{"compound": "I8BrCl3", "space_group": "P1", "system": "-2.25% biaxial strain in the (100) plane", "method": "HSE06+D3(BJ)", "volume [Å³/atom]": 37.3}
{"compound": "CsYBiH", "space_group": "P3m1", "method": "GGA-PBEsol", "volume [Å³/atom]": 36.9}
{"compound": "AgInSiTe4", "space_group": "I-4", "method": "r2SCAN meta-GGA", "volume [Å³/atom]": 32.5}
{"compound": "SnHfSi₂CGe₃", "space_group": "Cm", "method": "r2SCAN meta-GGA", "volume [Å³/atom]": 20.1}
{"compound": "hafnium monosulfide", "space_group": "F4̄3m", "method": "DFT-LDA", "volume [Å³/atom]": 21.7}
{"compound": "Nb₂TaZr", "space_group": "Fm3̄m", "method": "optB88-vdW", "volume [Å³/atom]": 19.0}
{"compound": "Ga₃Zn₃Ti", "space_group": "R3̄m", "method": "PET-MAD-S 1.6 (machine-learned potential)", "volume [Å³/atom]": 16.5}
{"compound": "Ba₄P₂O", "space_group": "Cmce", "system": "biaxial ε∥ = +1%, (001) plane", "method": "HSE06 hybrid DFT", "volume [Å³/atom]": 32.0}
{"compound": "Mg2Co3Ga", "space_group": "R-3m", "system": "-2% biaxial strain in the (0001) plane", "method": "SevenNet-l3i5 (machine-learned potential)", "volume [Å³/atom]": 13.7}
{"compound": "Ag2O3", "space_group": "Fdd2", "method": "r2SCAN meta-GGA", "volume [Å³/atom]": 12.5, "expt.": "volume = 12.36 Å³/atom (diffraction)"}
{"compound": "SnNbS₂Se₂", "space_group": "P3̄m1", "system": "biaxial ε∥ = -2.4%, (0001) plane", "method": "r2SCAN+D3(BJ)", "volume [Å³/atom]": 21.7}
{"compound": "TiAl₄GeO₁₀", "space_group": "Amm2", "method": "HSE06 hybrid DFT", "volume [Å³/atom]": 10.0}